Task: estimate the r²SCAN+rVV10 result for Sr5Ta6O20 (P-1).
Answer: calculated band gap 3.34 eV

Task: estimate the r2SCAN result for LaPt4Au (F-43m).
Answer: calculated band gap 0.00 eV

Task: estimate the HSE06 result for Li29MgZnO(CN2)15(NH2) (Cm, no. 8).
Answer: calculated band gap 4.57 eV

Task: estimate the r²SCAN+rVV10 result for AlGeAsO6 (P4_2nm, no. 102).
Answer: calculated band gap 2.73 eV

Task: estimate the r2SCAN result for Ba2Pt (P4_2/mnm, no. 136).
Answer: calculated band gap 0.00 eV

Q: What does r2SCAN give for Pb2HfO6 (P2/c)?
A: The calculated band gap is 0.90 eV.

Q: What does r2SCAN give for RbGd2H2S2 (R-3m)?
A: The calculated band gap is 0.00 eV.

Q: What does HSE06 give for PdPtS4 (P2_1/c, no. 14)?
A: The calculated band gap is 1.19 eV.

Task: estimate the r2SCAN result for Ca4Sc2Ir3O4 (I4/mmm, no. 139).
Answer: calculated band gap 0.00 eV

Task: estimate the HSE06 result for EuIn17SbSe8S9 (P3m1).
Answer: calculated band gap 1.07 eV

Q: What does an optimally tuned hybrid with spin-orbit coupling give for orthorhombic InS (Pnnm)?
A: The calculated band gap is 1.97 eV.
In the lab, it shows a band gap of 1.9 eV (single crystal, 300 K, optical measurements).

Task: estimate the HSE06 result for InGaTe2 (P6_3mc, no. 186).
Answer: calculated band gap 1.30 eV

Q: What does r2SCAN give for V6MoTc2 (I4/mmm, no. 139)?
A: The calculated band gap is 0.00 eV.

Task: estimate the HSE06 result for Li3Ga3As4O12 (P2_12_12, no. 18).
Answer: calculated band gap 5.05 eV

Q: What does r²SCAN+rVV10 give for TlTaF8 (Fmm2, no. 42)?
A: The calculated band gap is 4.05 eV.

Q: What does HSE06 give for BiSbClF7 (P-1, no. 2)?
A: The calculated band gap is 4.95 eV.

Q: What does r2SCAN give for CuCo5Se8 (F-43m, no. 216)?
A: The calculated band gap is 0.00 eV.

Q: What does r2SCAN give for CoCu4Ge (P21/m) (no spin)?
A: The calculated band gap is 0.00 eV.

Task: estimate the r2SCAN result for Ti10O19 (C2/m, no. 12).
Answer: calculated band gap 0.00 eV

Q: What does HSE06 give for CdIn6SnTe8Se4 (P1, no. 1)?
A: The calculated band gap is 1.10 eV.

Q: What does r²SCAN+rVV10 give for RbKTl2Te4 (I422, no. 97)?
A: The calculated band gap is 0.30 eV.

Q: What does HSE06+D3 give for As2OS2 (P2_1/c, no. 14)?
A: The calculated band gap is 3.25 eV.

Task: estimate the HSE06 result for Cs2InAlF6 (Fm-3m).
Answer: calculated band gap 5.43 eV

Q: What does r²SCAN+rVV10 give for CsTa3Ni4Sb2 (P4/nmm, no. 129)?
A: The calculated band gap is 0.00 eV.